- rhombohedral As2SSe2 (space group No. 166), -2.25% (0001) biaxial strain: r2SCAN+D3(BJ) volume 21.4 Å³/atom
- orthorhombic Cs4Au2PAs (space group No. 38): DFT-r2SCAN (remark: doubtful) static dielectric constant 13.8
- Ta3Pd (space group Cmmm): DFT-HSE06 volume 17.1 Å³/atom
- rhombohedral Tl2SrPbBr6 (space group No. 146): DFT-r2SCAN mean electronic relative permittivity 3.633, long-wavelength refractive index (mean over directions) 1.906, birefringence (extraordinary less ordinary index) -0.040
- trigonal Ga2AlN2Sb (space group No. 156): DFT-HSE06 volume 16.2 Å³/atom
- trigonal Al2B6N5P3 (space group No. 156), -4.5% (0001) biaxial strain: DFT-r2SCAN volume 8.6 Å³/atom
- GeS2 (space group Pnnm): DFT (LDA) volume 19.9 Å³/atom [observed: GeS2 (I-42d): volume = 22.88 Å³/atom (diffraction)]
- hexagonal HfMoNi6 (space group No. 187): AM05 calculated band gap 0.00 eV
- NiAgIn (space group F-43m): PBEsol+DMFT largest lasting moment of a d shell in the paramagnet 0.067 μB, largest instantaneous moment of a d shell 0.940 μB, mass enhancement of the quasiparticles 1.247
- cubic ordered Mg0.25Zn0.75O (space group No. 215): DFT-HSE06 calculated smallest direct gap 3.044 eV [observed: Mg0.25Zn0.75O (alloy, P63mc): band gap = 3.83 eV (film, optical absorption)]
- orthorhombic PtNO2F6 (space group No. 65), under 1.5 GPa: rVV10 volume 12.3 Å³/atom
- CaAg3Si2 (space group Cmmm): PET-OMAD-S (machine-learned potential) formation energy -0.16 eV/atom